First-principles data

crystal  symmetry  system  expt.  functional  remark  result
trigonal NaGeAs  No. 156  -  -  PET-OMat-S (machine-learned potential)  -  lowest optical phonon at the zone centre (negative if imaginary) 81.65 cm⁻¹
monoclinic CsRbK₂Au₂Sb₂  No. 6  (001) in-plane biaxial strain of -1.5%, no out-of-plane cell relaxation  -  DFT (PBEsol)  -  energy relative to the unstrained cell 1.801 meV/atom; mean in-plane stress, positive in tension -0.560 GPa
monoclinic Gd₂Si₂O₇  No. 12  -0.75% equibiaxial strain in (100)  unstrained Gd2Si2O7 (P-1): volume = 12.29 Å³/atom (diffraction)  MACE-MPA-0 (machine-learned potential)  -  volume 14 Å³/atom
cubic Mn₃Ge  No. 225  -  -  r2SCAN meta-GGA  without LO-TO splitting  highest zone-center phonon frequency 234 cm-1
rhombohedral Mg₄RhPd₂Au  No. 166  ε_[0001] = -1%, uniaxial  -  DFT (PBEsol)  without LO-TO splitting  highest zone-center phonon frequency 308 cm-1
trigonal LaY₂NC₂  No. 164  -  -  r2SCAN meta-GGA  -  lowest optical phonon at the zone centre (negative if imaginary) 102.4 cm⁻¹
trigonal VTaCSe₂  No. 156  +0.75% equibiaxial strain in (112̄0)  -  DFT-LDA  -  volume 16 Å³/atom
spinel CdIn₂O₄  -  -2% equibiaxial strain in (110)  -  DFT (PBEsol)  without LO-TO splitting  highest zone-center phonon frequency 598 cm-1